crystal	symmetry	system	experiment	method	volume per atom [Å³ per atom]
Ga$_{4}$InAs$_{3}$P$_{2}$	#160	-	-	GGA-PBEsol	22.7
AlInAuCuTe$_{4}$	#82	-1.6% biaxial strain in the (110) plane	-	r²SCAN+rVV10+SOC	29.1
TiCu2Al	Pm-3m	-	TiCu2Al (Fm-3m): volume 13.66 Å³/atom (diffraction)	SevenNet-l3i5 (machine-learned potential)	13.9
WNb$_{2}$Ge$_{2}$	#127	-	-	HSEsol	15.7
CoLaGe$_{3}$	#107	+1% biaxial strain in the (001) plane	unstrained CoLaGe3 (I4mm): volume 18.67 Å³/atom (diffraction)	GGA-PBEsol	18.3
ZnRu$_{4}$Ni$_{2}$Hf	#38	-	-	PET-OMAD-S (machine-learned potential)	13.5
PtAg$_{2}$I$_{3}$Br	#38	-	-	GGA-PBEsol	29.2
Zn3Cd5S8	Pm	-	-	Stillinger-Weber (force field)	22.8
AlCu$_{2}$Rh$_{2}$Ti$_{3}$	#25	+2.4% biaxial strain in the (001) plane	-	MACE-MPA-0 (machine-learned potential)	14.9
epsilon-Ag3Sn	Pmmn	-1% biaxial strain in the (100) plane	unstrained Ag3Sn (Pmmn): volume 18.49 Å³/atom (diffraction)	HSE06 hybrid DFT	18.9
Al$_{2}$Ga$_{2}$AsSb$_{3}$	#42	-	-	r2SCAN meta-GGA	27.5
Y4CuAg2In	R-3m	-	-	r2SCAN meta-GGA	23.8
PbIr	#63	-	PbIr (P63/mmc): volume 19.21 Å³/atom (diffraction)	r²SCAN+SOC	21.0
tetragonal MoBaO$_{4}$	-	+1.5% uniaxial strain along [100]	unstrained MoBaO4 (I41/a): volume 16.67 Å³/atom (298 K, diffraction)	r2SCAN meta-GGA	16.8
BiSbSeTe2	C2	at 3 GPa	-	optB88-vdW	30.8
C$_{6}$Cl$_{4}$O$_{6}$Ru$_{2}$	#12	at 2 GPa	-	r²SCAN+rVV10	16.1
Pb$_{3}$PdSr	#107	-	-	r²SCAN+rVV10+SOC	28.6
rutile GeO$_{2}$	#136	-	volume 9.26 Å³/atom (diffraction)	MACE-MPA-0 (machine-learned potential)	9.7
tetragonal WNiSr$_{2}$O$_{6}$	-	-2% uniaxial strain along [001]	unstrained WNiSr2O6 (I4/m): volume 12.22 Å³/atom (diffraction)	GGA-PBEsol	12.0
C$_{5}$FeO$_{5}$	#15	at 4 GPa	C5FeO5 (C2/c) at ambient pressure: volume 16.01 Å³/atom (diffraction)	rVV10	12.7
U3O8	P-62m	started as Amm2	U3O8 (C222): volume 15.08 Å³/atom (diffraction)	MACE-MPA-0 (machine-learned potential)	15.4
LiCo$_{2}$Zr$_{2}$	#71	-	-	GGA-PBEsol	15.1
AgPt$_{6}$Zr	#123	-1.2% biaxial strain in the (001) plane	-	r2SCAN meta-GGA	15.8
CN6O	Pnma	at 4 GPa	CN6O (Pnma) at ambient pressure: volume 13.58 Å³/atom (150 K, diffraction)	rev-vdW-DF2	11.0